Computed values

BeInVF6 [P1] by r2SCAN+U+rVV10 → volume 14.5 Å³ per atom
Sr2SnSb4 [P-4m2] by r2SCAN+rVV10 → volume 32.4 Å³ per atom
Pt2Li [No. 227] by r²SCAN → volume 16.7 Å³ per atom; vs lab value: volume = 18.29 Å³/atom (diffraction)
SmRh [Pm-3m] by r²SCAN → volume 21.0 Å³ per atom; vs lab value: volume = 20.82 Å³/atom (diffraction)
Ca3VI8 [R-3m] by r2SCAN+U+rVV10 → volume 38.5 Å³ per atom
InPt2Sr8 [No. 12] by r²SCAN → volume 37.7 Å³ per atom
Pr3GeO9P [No. 14] by r²SCAN → volume 13.9 Å³ per atom; vs lab value: volume = 13.76 Å³/atom (diffraction)
Ga4CuRh3La2 [No. 115] by r²SCAN → volume 18.8 Å³ per atom
K7N12Cl [No. 148] by r²SCAN → volume 21.0 Å³ per atom
GaZn4Au [No. 74] by r²SCAN → volume 15.4 Å³ per atom
ScRuSi2 [Pnma] by r²SCAN → volume 15.4 Å³ per atom
Am2UN4 [No. 55] by r²SCAN → volume 14.8 Å³ per atom
Rh3MgB [No. 38] by r²SCAN → volume 13.2 Å³ per atom
CsAgHgTe2 [C2/m] by r2SCAN+rVV10 → volume 36.1 Å³ per atom
Mo4V [No. 166] by r²SCAN → volume 15.1 Å³ per atom
BaSrCo2O6 [P-6m2] by r2SCAN+U → volume 12.6 Å³ per atom